| compound | space group | system | expt. | theory | result |
|---|---|---|---|---|---|
| ordered Cd0.25Zn0.75Se | R3m, no. 160 | (11-20) in-plane biaxial strain of +2.4%, no out-of-plane cell relaxation | Cd0.25Zn0.75Se (alloy, F-43m): band gap = 2.46 eV (film, 15 K, photoluminescence) | r2SCAN+D3(BJ) | theoretical direct gap E_g,dir 1.183 eV |
| Ca2AsPS6 | R3, no. 146 | +0.5% biaxial strain parallel to (0001) | - | HSE12 | theoretical direct gap E_g,dir 3.866 eV |
| ordered Mg0.25Cd0.75O | P-43m, no. 215 | - | - | TPSS | theoretical direct gap E_g,dir 0.522 eV |
| RbHg2InSe4 | I222 | on the lattice of CsHg2InSe4 | - | HSE06 | theoretical direct gap E_g,dir 2.499 eV |
| Cd2Pb2SSe3 | P3m1 | - | - | HSE12 | theoretical direct gap E_g,dir 2.263 eV; directional harmonic mean hole mass ⟨1/m_h*⟩⁻¹ 0.700 mₑ |
| monoclinic CoAs2 | - | +1% [010] uniaxial strain | unstrained CoAs2 (P21/c): band gap = 0.35 eV (thermal gap, approximate) | LC-ωPBE | theoretical direct gap E_g,dir 3.865 eV |
| Ga2Te5 | I4/m, no. 87 | +2.4% biaxial strain parallel to (001) | Ga2Te5 (I4/m): smallest direct gap = 1.36 eV (film, optical absorption corrected for scattering) | HSE06 | theoretical direct gap E_g,dir 1.846 eV |
| RuGa2 | Fddd | - | - | MN12-SX | theoretical direct gap E_g,dir 1.570 eV |